Compound  Symmetry  Case  Method  Result  lab value
LaI2  P21/m  -  r2SCAN+rVV10  volume per atom 41.3 Å³ per atom  LaI2 (I4/mmm): volume 35.81 Å³/atom (diffraction)
Sr(OH)$_2$·H$_2$O  #6  compare: structure  GGA-PBE  PBE-optimized volume 10.37 Å³ per atom; PBE formation energy -1.517 eV atom⁻¹  Sr(OH)2(H2O) (Pmc21): formation enthalpy -1.639 eV/atom (298 K)
Ca$_2$PbCl$_6$  #174  -  evGW0 from PBE  smallest direct gap from eigenvalue self-consistent GW0 5.85 eV  -
AgVF$_7$  #4  -  r2SCAN+U  crystal density 3.56 g/cm³; energy relative to competing phases 9 meV atom⁻¹  -
LiSiBO$_4$  #7  -  GGA-PBE  heat of formation -2.56 eV atom⁻¹  -
Bi$_2$O$_2$Se  #164  -  r2SCAN+rVV10  magnetic moment 0.00 μB/atom  -
SrSe2O5  P-1  -  r2SCAN+rVV10  volume per atom 15.5 Å³ per atom  -
AgAuF$_4$  #140  -  HSE  theoretical smallest direct band-gap energy E$_g$,dir 3.54 eV; crystal density 6.66 g/cm³; energy relative to competing phases -108 meV atom⁻¹  -
Cu5Ge2S7  C2  -  GGA-PBE  heat of formation -0.34 eV atom⁻¹  -
Mg$_2$ScTaO$_6$  #146  -  DD-r2SCANH with spin-orbit coupling  theoretical bandgap 7.15 eV  -
LiV4O8  I-4m2  -  r2SCAN+U  volume per atom 10.8 Å³ per atom  -
TlGaSnSe$_4$  #23  -  r²SCAN  heat of formation -0.57 eV atom⁻¹  -
ScReC2  P63/mmc  -  GGA-PBE  crystal density 9.82 g/cm³; crystal binding energy relative to isolated atoms 7.27 eV atom⁻¹; density of states at the Fermi level 0.06 per eV per atom  -
PaOF3  Cmcm  -  HSE  theoretical bandgap 5.08 eV  -
LuMgAg  #189  -  r²SCAN  crystal density 7.64 g/cm³; energy relative to competing phases -25 meV atom⁻¹; crystal binding energy relative to isolated atoms 3.21 eV atom⁻¹; density of states at the Fermi level 0.71 per eV per atom  -
MnGeI  P-3m1  -  r2SCAN+rVV10  volume per atom 25.2 Å³ per atom  -
ThPb  #140  -  the learned potential PET-MAD, at its own relaxed structure and not DFT's  equilibrium volume predicted by a machine-learned interatomic potential 30.63 Å³ per atom; MLIP formation energy (MLIP-relaxed structures) -0.337 eV atom⁻¹; machine-learned force field energy above the hull of competing phases at MLFF-optimised geometries 183 meV atom⁻¹  ThPb (I41/amd): volume 29.15 Å³/atom (diffraction)
O$_4$N$_3$H$_9$S$_2$  #1  -  PBE+D3  heat of formation -0.64 eV atom⁻¹  -
HgB$_2$O$_3$F$_2$  #5  -  r2SCAN+rVV10  magnetic moment 0.00 μB/atom  -
ThMn$_2$P$_2$  #11  -  r²SCAN  volume per atom 16.2 Å³ per atom  -
Sr2EuBiO3  C2  -  r2SCAN+rVV10  magnetic moment 0.86 μB/atom  -
W$_3$Al$_4$Ge$_2$  #5  -  r²SCAN  volume per atom 15.0 Å³ per atom  -
CsCdI$_3$  #69  -  HSE  volume per atom 94.0 Å³ per atom  -
LiMnF$_5$  #82  -  r2SCAN+U  maximum local moment m$_{max}$ 2.44 μB; magnetization 0.00 T; energetic preference for ferromagnetism over the lowest-lying alternative ordering -9 meV per magnetic atom  -